Compound & Space group & Case & Theory & Result & expt. \\
\hline
niobium titanium tantalum silicide NbTi$_2$TaSi$_4$ & No. 47 & P = 16 GPa & PET-OMat-S (machine-learned potential) & volume 14.1 Å³/atom & - \\
intermetallic NbMoCo$_4$ & No. 216 & +2% axial strain in the [111] direction & GGA-PBEsol & volume 12.0 Å³/atom & - \\
In$_5$GaPAs$_5$ & No. 156 & - & PET-OMat-S+D3(BJ) (machine-learned potential) & lowest optical phonon at the zone centre (negative if imaginary) 27.94 cm⁻¹ & - \\
NiAs-type TiSe & - & - & GGA-PBE & volume 17.3 Å³/atom & volume = 17.06 Å³/atom (diffraction) \\